Formula & Space group & Case & expt. & Theory & Cell volume per atom [Å³ per atom] \\
\hline
zinc germanium nitride & No. 160 & -0.8% (0001) biaxial strain & unstrained ZnGeN2 (Pna21): volume 11.40 Å³/atom (diffraction) & DFT (LDA) & 11.1 \\
yttrium chromate(V) & No. 88 & +1% (001) biaxial strain & unstrained YCrO4 (I41/amd): volume 13.17 Å³/atom (diffraction) & DFT-PBE & 12.1 \\
In$_5$PAs$_4$ & No. 119 & - & - & GFN1-xTB (tight binding) & 27.8 \\
InScY$_2$N$_4$ & No. 160 & - & - & PET-MAD-S 1.6+D3(BJ) (machine-learned potential) & 13.1 \\
Na3PBr6 & Fm-3m & at 1 GPa & - & PET-OMAD-S (machine-learned potential) & 28.9 \\
GeBi$_3$SbTe$_7$ & No. 156 & - & - & rVV10 & 34.3 \\
MoTiN & No. 109 & -0.8% (001) biaxial strain & - & DFT-PBE & 12.2 \\
NbHf$_4$N$_5$ & No. 139 & - & - & DFT-PBE & 11.5 \\